Simulation summary

Formula; Symmetry; System; Method; Remark; Result; measured
V2AuAl; I4/mmm; -; vdW-DF3-opt1; -; formation energy from the elements -0.3 eV per atom; -
LaYO2Te; I4mm; -0.8% biaxial strain in the (001) plane; HSE06 hybrid DFT; -; "computed smallest direct gap 3.079 eV; orientationally averaged effective hole mass (harmonic average) 0.450 m₀; strain energy Es 1.596 meV/atom; average in-plane stress (tensile positive) -1.565 GPa"; -
W3MoO12; I4mm; -; HSE06 hybrid DFT; -; computed energy band gap 1.5 eV; -
IrCuO4; I4_1md; -; r2SCAN meta-GGA; -; "elastic stiffness constant C33 354.9 GPa; elastic stiffness constant C44 39.31 GPa; Poisson's ratio (Voigt–Reuss–Hill average) 0.368; aggregate compressional wave velocity VP 5.873 km s⁻¹; aggregate shear-wave velocity VS 2.687 km s⁻¹; Debye temperature ΘD from the average sound velocity 416.6 K"; -
fluorine; R-3m; at 6 GPa; r2SCAN+D4; doubtful; orientationally averaged effective hole mass (harmonic average) 2.991 m₀; -
MnCuGa2; P4/mmm; -; WC; -; mL (most magnetic element) 0.029 μB; -
MnAu2; C2/m; -; optPBE-vdW; -; volume 17 Å³/atom; -
montroydite (HgO); Pnma; -; HSE06+D3; -; computed energy band gap 2.6 eV; band gap 1.9 eV (powder)
Mg4SeSTe2; P1; -; DFT (PBEsol); -; volume 28 Å³/atom; -
Ti2ZrSe2Te4; P3m1; -; rVV10; -; volume 28 Å³/atom; -
Cu2CdHfSe4; I-42m; +1% uniaxial strain along [001]; DFT (PBEsol); -; volume 24 Å³/atom; -
γ-manganese sulfide; -; at 2 GPa; r2SCAN meta-GGA; not the ground state; net spin moment 2.5 μB/atom; -